Computed values

| Formula | Space group | System | Method | Remark | Result | experiment |
|---|---|---|---|---|---|---|
| BaSr4N2Te2 | C2/m, monoclinic | - | r²SCAN+D3(BJ) | doubtful | ⟨ε∞⟩ 5.852; long-wavelength index of refraction (isotropic average) 2.419 | - |
| TiRuNiAl | F-43m, cubic | - | GGA-PBEsol | - | electronic DOS in a window of about ±0.2 eV centered on the Fermi energy 0.736 states/eV per atom; mean Fermi speed 3.295 10⁵ m/s | - |
| zinc-blende CuO | - | -1.2% uniaxial strain along [110] | MS-B86bl | - | electronic DOS in a window of about ±0.2 eV centered on the Fermi energy 1.199 states/eV per atom; mean Fermi speed 2.763 10⁵ m/s; energy relative to the unstrained structure -0.004 meV per atom; uniaxial stress (+ tensile, − compressive) -0.241 GPa | - |
| Li2Ba2SbAs | P-6m2 | - | GGA-PBEsol | - | calculated Eg (direct) 0.811 eV | - |
| δ-TaNi3 | - | - | GGA-PBEsol | - | cell volume per atom 12 Å^3/atom | volume = 12.34 Å³/atom (diffraction) |
| ordered Ca2SnTe1.5Se1.5 | C2/m, monoclinic | - | HSE | - | mean nearest-neighbour (NN) distance of tellurium for a coordination number of 6 3.141 Å; mean nearest-neighbour (NN) distance of selenium for a coordination number of 6 3.063 Å | - |
| ZrSi | P21/m, monoclinic | - | HSE | - | cell volume per atom 17 Å^3/atom | ZrSi (Cmcm): volume = 17.49 Å³/atom (diffraction) |
| ordered Mg0.2Zn0.8O | I4/m, tetragonal | - | SevenNet-l3i5 (machine-learned potential) | without LO-TO splitting | highest-frequency Γ mode without LO–TO splitting 437 1/cm | - |
| BaSnHgO2Cl2 | Cm | - | r²SCAN | - | θD from the mean sound velocity 189.5 K | - |
| full-Heusler HfPd2Sn | - | +0.8% biaxial strain in the (001) plane | HSE | - | softest optical mode frequency at q = 0 (negative if unstable) 93.21 1/cm | - |
| Sn2NbTe6 | C2/m | - | HSE | - | electronic DOS in a window of about ±0.2 eV centered on the Fermi energy 0.416 states/eV per atom | - |
| AgInSn2 | P4/mmm, tetragonal | +4.5% shear strain between [100] and [001] | HSE | doubtful | energy relative to the unstrained structure 2.155 meV per atom | - |
| ZnGa4P4S | R3m, rhombohedral | - | HSE | - | ΔEf -0.6 eV atom⁻¹ | - |
| Ti6O | P-31m, trigonal | +1% uniaxial strain along [11-20] | HSE | - | electronic DOS in a window of about ±0.2 eV centered on the Fermi energy 0.454 states/eV per atom; energy relative to the unstrained structure 0.938 meV per atom; uniaxial stress (+ tensile, − compressive) 2.011 GPa | - |
| Cs3RbLi2P2 | Pm | -3% uniaxial strain along [100] | GGA-PBEsol | doubtful | ⟨ε∞⟩ 6.468; long-wavelength index of refraction (isotropic average) 2.543 | - |
| ordered In0.2Ga0.2Al0.6N | Imm2, orthorhombic | - | r²SCAN | doubtful | hole effective mass (harmonic mean over directions) 0.622 m0 | - |
| BaSbO3 | P-1, triclinic | - | vdW-DF2 | - | ΔEf -2.3 eV atom⁻¹ | - |
| Ti3ReNi2 | P4/mmm, tetragonal | - | GGA-PBEsol | - | cell volume per atom 14 Å^3/atom | - |
| L12 VNi3 | Pm-3m, cubic | - | PET-OMat-S (machine-learned potential) | - | cell volume per atom 11 Å^3/atom | VNi3 (I4/mmm): volume = 11.14 Å³/atom (diffraction) |
| GaAl5N5P | R3, rhombohedral | - | r²SCANh | - | calculated Eg (direct) 3.369 eV | - |
| ordered Ga0.75Al0.25N | R3m, rhombohedral | - | SG4 | - | cell volume per atom 11 Å^3/atom | - |
| Pt7Mg | Fm-3m, cubic | - | MS2 | doubtful: it includes the strain energy of another functional's geometry | ΔEf -0.3 eV atom⁻¹ | formation enthalpy = -211.2 kJ/mol (powder, 298 K, solution calorimetry in liquid tin) |
| In5GaAs2Sb4 | C2, monoclinic | +1.5% biaxial strain in the (001) plane | r²SCAN | without LO-TO splitting | highest-frequency Γ mode without LO–TO splitting 210 1/cm | - |
| FeSi | Pm-3m | -1% biaxial strain in the (111) plane | PET-MAD-S 1.6 (machine-learned potential) | - | softest optical mode frequency at q = 0 (negative if unstable) 338.2 1/cm | - |